Calculated properties

Crystal; Symmetry; System; Method; Remark; Result; experimental value
IrSr₂; Fm3̄m, #225; -; DFT-LDA; without LO-TO splitting; ω_max(Γ) 139 cm^-1; -
Cl₂Cs₂I₂Mg; I4/mmm, #139; uniaxial [100] strain of -1.5%; r2SCAN meta-GGA; -; V/N 37.3 Å^3/atom; -
ordered InP₀.₂As₀.₈; I4̄m2, #119; +2.4% biaxial strain parallel to (001); SOGGA11; -; "energy relative to the unstrained structure 4.738 meV/atom; average in-plane stress (tensile positive) 1.157 GPa"; -
Cs₂Hg₃S₈Zr₂; P1̄, #2; -; HSE12s; -; computed energy band gap 3.12 eV; -
ordered YSb₀.₂P₀.₈; Immm, #71; sheared by +6.75% between the [010] and [001] axes; OFR2; -; N(E) within ~0.2 eV of EF 0.119 states/eV per atom; -
AuCd₃Rh₂Zn₆; I4mm, #107; -; PET-OMat-S (machine-learned potential); -; E_form -0.16 eV per atom; -
As₂F₂O₆Se; P3̄, #147; -; BEEF-vdW; -; average electron effective mass 0.80 m_0; -
zircon-type bismuth vanadate; -; -; DFT (PBEsol); -; V/N 14.3 Å^3/atom; volume 14.63 Å³/atom (diffraction)
AlB2N3; Imm2; -; r2SCAN meta-GGA; -; computed minimum direct band gap 3.934 eV; -
AgTaO3; R-3c; -; DFT (PBEsol); -; V/N 12.0 Å^3/atom; AgTaO3 (R3c): volume 12.10 Å³/atom (diffraction)
cadmium titanate; R3c, #161; lattice parameters set to MgTiO₃ values; DFT (PBEsol); -; computed energy band gap 2.46 eV; unstrained CdTiO3 (phase not stated): band gap 2.8 eV
Ca₆O₈Sn; Fm3̄m, #225; under an applied pressure of 3 GPa; HSE06 hybrid DFT; -; V/N 14.1 Å^3/atom; -
NiSn₂; I4/mcm, #140; -; r2SCAN meta-GGA; -; "cell length a 6.380 Å; unit-cell edge length c 5.535 Å; crystallographic density Dx 8.729 g/cc; avg. NN distance rNN 2.750 Å; mean separation ⟨d⟩ between tin and its 15 closest neighbors 3.182 Å"; -
AlMgRh₂; P4/mmm, #123; -; r²SCAN+rVV10; -; "basal-plane ρλ 11.19 10⁻¹⁶ Ω m²; ρ0 × λ (∥ c) 12.34 10⁻¹⁶ Ω m²"; -
scandium tantalate; I4₁md, #109; -; PET-OMAD-S (machine-learned potential); -; "lowest q = 0 optical phonon frequency ν_opt (minus sign if imaginary) 87.27 cm^-1; average κL at 300 K 8.623 W m⁻¹ K⁻¹; κL (⊥ c, 300 K) 7.243 W m⁻¹ K⁻¹; lattice thermal conductivity parallel to c (300 K) 11.38 W m⁻¹ K⁻¹; directionally averaged lattice thermal conductivity at 300 K without isotope scattering 8.624 W m⁻¹ K⁻¹"; -
ordered MgSe₀.₅Te₀.₅; I4̄2d, #122; -1.5% biaxial strain parallel to (100); HSE06 hybrid DFT; -; computed minimum direct band gap 3.235 eV; -